{"formula": "GaBa₂Se₄", "sg": "P2₁/c", "xc": "RPBE", "E_f [eV atom⁻¹]": -1.40}
{"formula": "pseudo-hollandite Cr₅TlSe₈", "xc": "HSE06+D3", "remark": "D3 may have made this false", "E_f [eV atom⁻¹]": -0.97}
{"formula": "FeB-type MnB", "sg": "Pnma", "xc": "rVV10", "E_f [eV atom⁻¹]": -0.45, "expt.": "formation enthalpy -75.3 kJ/mol (298 K)"}
{"formula": "pyrite-type OsSe₂", "xc": "vdW-DF-cx", "a-axis lattice constant [Å]": 5.964, "expt.": "a = 5.946 Å (experimental value quoted from Stassen and Heyding 1968)"}
{"formula": "Rb₂In₂Te₆O₁₆", "sg": "P-1", "xc": "r²SCANh", "a-axis lattice constant [Å]": 5.789, "b-axis lattice constant [Å]": 7.645, "c lattice constant [Å]": 11.195, "α [deg]": 79.26, "crystallographic angle β [deg]": 89.45, "interaxial angle gamma [deg]": 71.32}
{"formula": "rock salt NaF", "xc": "HSE06+D3", "static k value": 4.5, "expt.": "static permittivity 5.08 (298 K)"}
{"formula": "B4C", "sg": "Cm", "xc": "MS2", "a-axis lattice constant [Å]": 8.746, "b-axis lattice constant [Å]": 5.578, "c lattice constant [Å]": 5.034, "crystallographic angle β [deg]": 118.91}
{"formula": "FeOCl", "sg": "Pmmn", "xc": "vdW-DF3-opt2", "Fe spin moment [μB]": 3.33}
{"formula": "perovskite ScLaO₃", "case": "on the r2SCAN structure", "xc": "PBE0", "calculated band gap [eV]": 6.61, "expt.": "band gap 6.0 eV (onset of optical conductivity)"}
{"formula": "rutile SnO₂", "sg": "P4₂/mnm", "xc": "r²SCAN+rVV10", "C33 [GPa]": 443, "C44 [GPa]": 100, "C66 [GPa]": 210, "expt.": "C33 449.6 GPa (single crystal), C44 103.7 GPa (single crystal), C66 207.4 GPa (cassiterite (rutile structure), 298 K)"}
{"formula": "K₂Si₂O₅", "sg": "Cc", "xc": "PBE+D3", "V/N [Å³/atom]": 15.3, "expt.": "volume 15.15 Å³/atom (150 K, diffraction)"}
{"formula": "SnCu₂S₃", "sg": "Cc", "xc": "r2SCAN", "atomization energy per atom [eV atom⁻¹]": 3.72}
{"formula": "La₂O₂Te", "sg": "I4/mmm", "xc": "SCAN", "V/N [Å³/atom]": 22.3, "expt.": "volume 22.13 Å³/atom (diffraction)"}
{"formula": "SnCd₂O₄", "sg": "Pbam", "xc": "PBE+D3", "E_f [eV atom⁻¹]": -1.38}
{"formula": "cubic PbCsCl₃", "xc": "LDA", "E_f [eV atom⁻¹]": -1.65}
{"formula": "α-Li₃N", "case": "on the r2SCAN structure", "xc": "DD-RSH-CAM", "calculated E_g^dir [eV]": 2.92}
{"formula": "EuK₂GeSe₅", "sg": "P2₁/c", "xc": "HSE06+D3", "magnetic moment [μB per atom]": 0.78}
{"formula": "NaSb", "sg": "P21/c", "xc": "HSE06", "V/N [Å³/atom]": 29.8, "expt.": "volume 29.80 Å³/atom (diffraction)"}
{"formula": "YbPO₄", "sg": "I4₁/amd", "xc": "revPBE+D3", "magnetic moment [μB per atom]": 0.17}
{"formula": "Sn₂Mn", "sg": "I4/mcm", "xc": "AM05", "a-axis lattice constant [Å]": 6.491, "c lattice constant [Å]": 5.312, "expt.": "a = 6.659, c = 5.447 Å (C16)"}
{"formula": "CdI2-type VCl₂", "sg": "P-3m1", "xc": "vdW-DF2", "V/N [Å³/atom]": 23.0}
{"formula": "rock-salt LiBr", "sg": "Fm-3m", "xc": "r²SCANh", "remark": "without LO-TO splitting", "highest optical phonon frequency at Γ [cm-1]": 156, "expt.": "LiBr (Fm-3m): highest zone-centre phonon 171 cm⁻¹ (film, 295 K, far-infrared transmission minimum)"}
{"formula": "Ni3Sn-type Mg₀.₇₅Cd₀.₂₅", "xc": "BLYP", "longitudinal sound speed [km s⁻¹]": 3.94, "transverse sound velocity [km s⁻¹]": 2.05, "Debye temperature (Θ_D) [K]": 240, "expt.": "Debye temperature 290 K (calorimetric, low-temperature limit)"}
{"formula": "o-MnTbO₃", "xc": "rVV10", "V/N [Å³/atom]": 11.7, "expt.": "volume 11.43 Å³/atom (diffraction)"}
{"formula": "wurtzite MgTe", "xc": "r²SCAN+D3", "E_f [eV atom⁻¹]": -1.04, "expt.": "formation enthalpy -209.3 kJ/mol, or -1.085 eV/atom (wurtzite, 298 K)"}
{"formula": "CrSc₃O₆", "sg": "R-3", "xc": "r²SCAN+rVV10", "a-axis lattice constant [Å]": 8.753, "c lattice constant [Å]": 10.184, "expt.": "a = 8.82, c = 10.22 Å"}
{"formula": "1T-PtS₂", "sg": "P-3m1", "xc": "r²SCAN+rVV10", "highest Γ-point phonon frequency including LO-TO splitting [cm-1]": 344}
{"formula": "zinc blende MgS", "case": "on the r2SCAN structure", "xc": "CAM-B3LYP", "calculated band gap [eV]": 7.42}
{"formula": "Mg₂EuSb₂", "sg": "P-3m1", "case": "on the r2SCAN+rVV10 structure", "xc": "HISS", "calculated band gap [eV]": 1.27}
{"formula": "MAX-phase AlCr₂C", "xc": "vdW-DF2", "a-axis lattice constant [Å]": 2.902, "c lattice constant [Å]": 12.853, "expt.": "a = 2.86, c = 12.8 Å"}
{"formula": "Cu2MnIn", "sg": "Fm-3m", "xc": "optB88-vdW", "E_f [eV atom⁻¹]": 0.09}
{"formula": "Cs₂W₃O₁₂Te", "sg": "P6₃", "xc": "r²SCAN, Reuss's bound, as under hydrostatic pressure", "B_0 [GPa]": 46}